Relaxed structures from a DFT study of interstitial Mg in CaF2 (Fm-3m)

They can include metastable forms and reference structures, such as a clean host or a free molecule. Learned potentials proposed many of the starting structures, and made any amorphous part.

A periodic cell (Ca20F40Mg), relaxed in r2SCAN:
61
Lattice="-2.7192 5.4383 8.1575 8.1575 5.4383 2.7192 -8.1575 5.4383 -2.7192" pbc="T T T"
F -6.786 6.73 -1.453
Ca -5.392 5.354 -0.083
Ca -2.719 2.653 -0.003
Ca -2.719 8.092 -0.003
Ca -0.046 5.354 0.076
F -6.609 6.733 1.16
F -4.049 4.051 1.328
F -4 6.71 1.339
F -4.131 9.421 1.34
F -1.387 9.488 1.327
F 1.365 9.46 1.27
F -1.376 3.982 1.409
F 1.354 4.021 1.443
F 4.107 4.049 1.387
F 1.348 6.731 1.448
F 4.097 6.707 1.435
F -1.334 6.772 1.372
Ca -0.006 2.548 2.642
Ca -2.681 5.417 2.718
Ca -5.363 7.987 2.712
Ca 0 8.232 2.686
Mg -8.157 8.749 2.716
Ca -2.798 10.792 2.67
Ca 2.717 5.416 2.755
F -1.556 12.169 3.888
F 6.779 6.707 3.998
F -1.375 6.938 4.032
F -9.472 9.686 3.962
F -6.911 9.684 4.032
F -1.247 4.246 4.12
F -3.988 6.731 4.089
F 4.062 6.771 4.103
F 1.404 6.939 4.06
F -4.163 9.461 4.071
F -1.383 9.559 4.076
F 1.36 9.56 4.051
F -4.169 12.169 4.063
F 1.315 4.249 4.191
Ca 0.001 5.928 5.436
Ca -2.749 8.232 5.437
Ca 2.75 8.232 5.434
Ca -5.476 10.854 5.434
Ca 0 11.023 5.435
Ca -2.794 13.425 5.44
F -6.781 9.42 6.743
F -4.062 6.771 6.769
F -1.404 6.938 6.811
F 1.376 6.938 6.84
F -4.109 9.487 6.824
F 4.165 9.462 6.8
F -1.359 9.56 6.821
F 1.383 9.558 6.793
F -4.157 12.146 6.813
F -6.823 12.208 6.779
F -1.549 12.169 6.99
F 1.556 12.168 6.983
Ca 0.001 8.23 8.185
Ca 2.798 10.792 8.201
Ca 0.006 13.424 8.229
F 4.13 9.419 9.53
Ca 5.44 10.855 10.836
